First-principles data

* IrIn2 [Fddd, #70], (001) plane strained biaxially by +1.5%: DFT (PBEsol) volume 20.0 Å³/atom
* Ta2O5 [Cmmm, #65]: MACE-MPA-0 (machine-learned potential) volume 14.2 Å³/atom; vs experimental value: Ta2O5 (Pmmm): volume 12.73 Å³/atom (diffraction)
* Ga7AlSe5S3 [P3m1, #156], (0001) plane strained biaxially by +0.75%: HSE06+D3 volume 24.3 Å³/atom
* Ta3CrAl2C2 [P3m1, #156], (0001) plane strained biaxially by +1%: DFT (PBEsol) volume 13.5 Å³/atom
* Cu2ZnTiS2Se2 [C2]: DFT (PBEsol) volume 19.8 Å³/atom
* TiRuSi [Pnma], -3% biaxial strain in the (001) plane: hybrid DFT (HSE06) volume 13.9 Å³/atom; vs experimental value: unstrained TiRuSi (Ima2): volume 14.16 Å³/atom (diffraction)
* YIr2GeP [I4mm, #107]: DFT (r2SCAN) volume 16.5 Å³/atom
* Co4PtNi [P-6m2, #187]: hybrid DFT (HSE06) volume 12.9 Å³/atom